Computed values

Within SevenNet-0 (machine-learned potential), FeNi5Pt [Imm2] is found to have a formation energy per atom of -0.01 eV per atom. D019 Ti3Sn was studied in LDA (remark: doubtful: it includes the strain energy of another functional's geometry), where its formation energy per atom equals -0.33 eV per atom. Within HSE, Ni15Sn4Sb [P4/mmm] is found to have a formation energy per atom of -0.17 eV per atom. Pd3AgCu4In4 [P3m1] was studied in r²SCAN, where its formation energy per atom equals -0.19 eV per atom. Within PBEsol+D3(BJ), KHTe [P1] (remark: doubtful: it includes the strain energy of another functional's geometry) is found to have a formation energy per atom of -0.53 eV per atom. Ba4Mg3ZnGe4 [Imm2] was studied in GGA-PBEsol, where its formation energy per atom equals -0.47 eV per atom. Hf4ZrS8Te2 [C2/m] was studied in PET-MAD-S 1.6 (machine-learned potential) (remark: doubtful: it includes the strain energy of another functional's geometry), where its formation energy per atom equals -1.66 eV per atom. Hf3ZrO [Pm-3m] was studied in GGA-PBEsol, where its formation energy per atom equals -1.10 eV per atom. La2Co2Ge2N [C2/m] was studied in HSE (remark: doubtful: it includes the strain energy of another functional's geometry), where its formation energy per atom equals -0.53 eV per atom. La8P4SeS2 [C2/m] was studied in HSE, where its formation energy per atom equals -1.93 eV per atom. Cu3AsSe4 [P-43m] was studied in LDA, where its formation energy per atom equals -0.12 eV per atom. In experiments on Cu3AsSe4 (I-42m), the formation enthalpy is -0.19 eV per atom (at 298 K, by electromotive force measurements). A freestanding sheet of SnTiNb2S8 [C2] (1-layer) was studied in rVV10, where its formation energy per atom equals -0.92 eV per atom. RbBe2F5 [C2] was studied in HSE, where its formation energy per atom equals -3.34 eV per atom. Within WC, SrNi4O8 [R-3m] is found to have a formation energy per atom of -1.33 eV per atom. A freestanding sheet of Sc2PTe2 [R-3m] (1-layer) was studied in PET-MAD-S 1.6 (machine-learned potential) (remark: doubtful: it includes the strain energy of another functional's geometry), where its formation energy per atom equals -1.29 eV per atom. CsNa2F3 [Immm] was studied in SOGGA (remark: doubtful: it includes the strain energy of another functional's geometry), where its formation energy per atom equals -2.63 eV per atom. A freestanding sheet of HfTaSnSe6 [Cm] (1-layer) was studied in TM (remark: doubtful: it includes the strain energy of another functional's geometry), where its formation energy per atom equals -0.80 eV per atom. PtPd8 [I4/mmm] was studied in HSE (remark: doubtful: it includes the strain energy of another functional's geometry), where its formation energy per atom equals -0.01 eV per atom. CoPt [I4_1/amd] was studied in GGA-PBEsol, where its formation energy per atom equals -0.04 eV per atom. Experiment gives CoPt (P4/mmm) a formation enthalpy of -26.8 kJ/mol (ordered). Within PET-MAD-S 1.6 (machine-learned potential), KScSe2 [R-3m] is found to have a formation energy per atom of -1.90 eV per atom. Ag6TeO6 (silver orthotellurate) [R-3] was studied in r²SCAN (remark: doubtful: it includes the strain energy of another functional's geometry), where its formation energy per atom equals -0.52 eV per atom. Within PET-OMat-S (machine-learned potential), Mg4Ag5Bi [P4/mmm] is found to have a formation energy per atom of -0.17 eV per atom. Within HSE06+D3(BJ), Nb2Pt2S6TeSe [Cm] is found to have a formation energy per atom of -0.72 eV per atom. CoAgAl2 [Fm-3m] was studied in GGA-PBEsol, where its formation energy per atom equals -0.21 eV per atom.